Simulation summary

formula & space group & theory & theoretical band gap E$_g$ [eV] & observed \\
\hline
tungsten(V) oxytribromide & Immm & HSE06 hybrid DFT & 1.29 & - \\
RbNaNiF$_6$ & F$\bar{4}$3m & r2SCAN+U & 2.94 & - \\
Li2SnF4 & C2/m & r2SCAN meta-GGA & 2.58 & - \\
LiBeP & P4/nmm & r2SCAN meta-GGA & 1.52 & - \\
Rb$_2$TlPb$_3$F$_9$ & P3c1 & HSE06 hybrid DFT & 4.98 & - \\
MgZnO2 & R-3m & HSE06 hybrid DFT & 4.46 & MgZnO2 (alloy, P63mc): band gap 4.5 eV (film) \\
In$_3$SnPSe$_3$ & P3m1 & HSE06 hybrid DFT & 0.88 & - \\
K$_5$CuAs$_2$ & P6$_3$/mmc & HSE06 hybrid DFT & 1.00 & - \\